First-principles data

compound, space group, case, experiment, functional, remark, atomic volume [Å³ per atom]
Fe4RhCo3, P4/mmm, under 6 GPa pressure, -, PBEsol, -, 11
GeSi4C, P3m1, -, -, optB88-vdW, -, 18
β-BiI, -, [100] axis strained uniaxially by +1.5%, unstrained BiI (C2/m): volume = 39.78 Å³/atom (diffraction), PBE+D3(BJ), -, 40
ScTaS2, P-3m1, +1.5% biaxial strain in the (11-20) plane, -, PBE, -, 17
Hg6SeS2Te3, P31m, -2.25% equibiaxial strain in (10-10), -, PET-OMAD-S+D3(BJ) (machine-learned potential), -, 29
ZnCdHfGeO6, R3, -, -, PBE, -, 11
ZnCdGeSiO6, R3, [0001] axis strained uniaxially by +1%, -, PBEsol, -, 10
WTi3Si4, Pmm2, -0.5% equibiaxial strain in (001), -, PBE, -, 15
Pd2GeIn, C222, at 7.5 GPa, -, r2SCAN, -, 16
VWC, Pmn2_1, [100] axis strained uniaxially by -0.8%, -, PBE, -, 12
B2NAs, P-6m2, -, -, rev-vdW-DF2, -, 13
CaAu3, I4/mmm, -, -, r2SCAN, -, 20
BaSrTi2O6, Amm2, -, -, rigid-ion Morse (force field), doubtful, 12
pseudobrookite MgTi2O5, -, under 6 GPa pressure, MgTi2O5 (Cmcm) at ambient pressure: volume = 11.37 Å³/atom (diffraction), PBEsol, -, 11
K, Im-3m, -, volume = 75.62 Å³/atom (diffraction), PET-OMat-S (machine-learned potential), -, 73
CuPt, P4/mmm, -, -, CHGNet 0.3.0 (machine-learned potential), -, 14
FeSi-type CoSi, -, -3% equibiaxial strain in (001), -, WC, -, 10
rock-salt TaC, Fm-3m, -1% uniaxial strain along [111], unstrained TaC (Fm-3m): volume = 11.04 Å³/atom (diffraction), PET-OMat-S (machine-learned potential), -, 11
AlB7P8, P-6m2, under 1.5 GPa pressure, -, GFN1-xTB (tight binding), -, 16
BaHfS3, P63/mmc, -, -, PBE, -, 26
orthorhombic LaTaO4, -, +0.5% equibiaxial strain in (001), unstrained LaTaO4 (Cmc21): volume = 13.70 Å³/atom (diffraction), PET-MAD-S 1.6+D3(BJ) (machine-learned potential), -, 14
CuZnO2, P-4m2, under 4 GPa pressure, -, SevenNet-0 (machine-learned potential), -, 12
CdI2-type FeBr2, -, [11-20] axis strained uniaxially by +2%, "unstrained FeBr2 (P-3m1): volume = 25.63 Å³/atom (293 K, diffraction)", LDA, -, 23
GaAl2BSb4, P3m1, -, -, SevenNet-0 (machine-learned potential), -, 27
Na2PtC2, P-3m1, -, -, PBE, -, 19
Sn2GeSi, P-4m2, -, -, PET-MAD-S 1.6 (machine-learned potential), -, 28
PdAu, R-3m, +1.6% biaxial strain in the (0001) plane, -, EAM (force field), -, 16
MgCu3O4, P-43m, under 8 GPa pressure, -, LDA, doubtful, 11
NaBiS2, R-3m, -, -, LDA, -, 23
Fe2TiO5, Cmcm, -, volume = 11.32 Å³/atom (diffraction), PBE+U, -, 12
SrTa2V2O11, R-3m, -, -, PBE+U, -, 16
NaLiAs2Se4, Cm, [010] axis strained uniaxially by -1%, -, PBEsol, -, 22